DFT results

* cubic cesium silver antimony chloride: PBEsol ΔE_f -1.34 eV per atom
* zinc-blende GaN in F-43m: rVV10 ΔE_f -0.49 eV per atom [experiment: GaN (P63mc): formation enthalpy = -130 kJ/mol (a quantity whose measured values have been debated)]
* tetragonal barium carbide: vdW-DF3-opt2 ΔE_f 0.02 eV per atom [experiment: formation enthalpy = -17.7 kcal/mol, or -0.256 eV/atom (298 K)]
* rhombohedral Li3Al2 in R-3m, No. 166: BLYP ΔE_f -0.29 eV per atom
* hexagonal Laves phase YOs2: r2SCAN+rVV10, corrected for spin-orbit coupling ΔE_f -0.34 eV per atom [experiment: formation enthalpy = -74.4 kJ/mol (powder, direct synthesis calorimetry at 1473 K)]
* apatite calcium fluoride phosphate: vdW-DF-cx ΔE_f -3.12 eV per atom [experiment: formation enthalpy = -13744 kJ/mol for Ca10(PO4)6F2 (fluoroapatite, single crystal, 298 K)]
* cubic vanadium monoxide: PBE+U ΔE_f -2.07 eV per atom [experiment: formation enthalpy = -431 kJ/mol (NaCl type)]
* orthorhombic Dy4GaSbS9 in Aea2, No. 41: LDA ΔE_f -1.65 eV per atom